Crystal; Space group; Case; Method; Remark; Result; experiment
(110) MgGeN2 surface; I-42d; film 10.0 angstroms in thickness; LDA; -; theoretical E_gap 1.9 eV; MgGeN2 (Pna21): band gap 4.28 eV (film, optical transmittance)
strontium nickel silicide SrNiSi2; R-3m; (10-10) facet, film 4.5 angstroms in thickness; TM; -; vacuum work function 3.4 eV; -
antifluorite Mg2Ge; Fm-3m; Ru_Mg defect, 1-in-32 replacement; PBEsol; doubtful: the cell isn't fully relaxed; "net spin magnetic moment per cell 2.311 μ_B; highest spin moment of any atom 0.970 μ_B"; -
(110) WSnS3Se surface; Imm2; film 5.1 angstroms in thickness; HSE06; doubtful; density of states N(E) averaged over approximately E_F ± 0.2 eV 0.258 states/eV per atom; -
AlIn4P3Sb2; Imm2; -; r2SCAN+rVV10; doubtful: it includes the strain energy of another functional's geometry; formation enthalpy -0.3 eV atom⁻¹; -
calcium nickel silicide CaNi3Si2; P6/mmm; Ge_Si defect, 1-in-12 replacement; r2SCAN+rVV10; doubtful: it includes the strain energy of another functional's geometry; substitutional energy 0.5 eV; -
PtPdV6Si2Ge2; Pm; -; PET-OMat-S (machine-learned potential); -; B_0 168 GPa; -
Al5P3As2; C2; V_As⁰ defect, vs. pure elements, 30 atoms/cell; LDA; doubtful: it includes the strain energy of another functional's geometry; defect formation enthalpy ΔH_f 4.4 eV; -
CaTlTeI; R3m; -; rVV10; -; "reciprocal of the direction-averaged inverse hole effective mass 0.447 m₀; isotropic shear modulus μ (Hill approximation) 10.51 GPa; polycrystalline Young's modulus (Hill) 27.30 GPa; elastic tensor component C11 35.84 GPa; elastic tensor component C12 15.89 GPa"; -
MgSnN2; Pna21; (100) surface, 8.9 Å film; HSE06; -; theoretical E_gap 1.3 eV; bulk MgSnN2 (alloy, Fm-3m): band gap 2.3 eV
In5As2Sb3; Imm2; -; HISS; -; theoretical E_gap 0.4 eV; "InAs0.4Sb0.6 (alloy, F-43m): optical gap 0.1 eV (298 K, approximate composition of gap minimum; may be raised by Moss-Burstein shift, optical absorption)"
chalcopyrite CuBSe2; I-42d; S substituting for Se, 1 in 16; r2SCAN; -; "lattice parameter a 5.271 angstrom; unit-cell edge length c 9.622 angstrom; mean dopant–neighbour distance over the 2 closest atoms 1.960 angstrom; relative change in volume per atom -1.124 %"; -
SrMg2Sn4; P-1; Ga substituting for Sn (site 4 of 4), 1 in 16; HSE06; -; substitutional energy -0.1 eV; -
palladium gallium germanide Pd8GaGe2; Immm; (001) facet, film 5.8 angstroms in thickness; r2SCAN+SOC; doubtful: it includes the strain energy of another functional's geometry; surface energy per unit area 1.4 J m⁻²; -
HfTi2SiC4; P3m1; (11-20) surface, 5.0 Å film; r2SCAN; -; theoretical direct gap E_g,dir 0.645 eV; -
intermetallic Ag9AuSn4; P1; far configuration; r2SCAN+SOC; doubtful: it includes the strain energy of another functional's geometry; E(pair) − E(isolated defects) 0.000 eV; -
MgPbSSe; P-6m2; (11-20) surface, 7.9 Å film; HSE06@PBE; -; theoretical E_gap 2.3 eV; -
CaSnO3; R-3; -; HSE06; -; volume per atom 13 Å^3/atom; volume 13.29 Å³/atom (diffraction)
(100) Cd4HgS4Te surface; Imm2; film 8.5 angstroms in thickness; r2SCAN; -; theoretical E_gap 1.2 eV; -
(11-20) MgCdSeTe surface; R3m; film 6.6 angstroms in thickness; PET-MAD-S 1.6 (machine-learned potential); -; surface energy per unit area 0.4 J m⁻²; -
hafnium zirconium nitride HfZr2N3; P-6m2; V_Zr⁰ defect (site 3 of 3), 48-site supercell; r2SCAN+SOC; -; density of states N(E) averaged over approximately E_F ± 0.4 eV 0.247 states/eV per atom; -
tin silicide SnSi5; Cmc2_1; Ga_Si defect (site 2 of 5), 1-in-30 replacement; HISS; -; density of states N(E) averaged over approximately E_F ± 0.4 eV 0.059 states/eV per atom; -
HfTiCu; P4/mmm; -; SG4; -; density of states N(E) averaged over approximately E_F ± 0.4 eV 0.714 states/eV per atom; -
Ta3S2; I4/mmm; -; r2SCAN; -; density of states N(E) averaged over approximately E_F ± 0.4 eV 0.469 states/eV per atom; -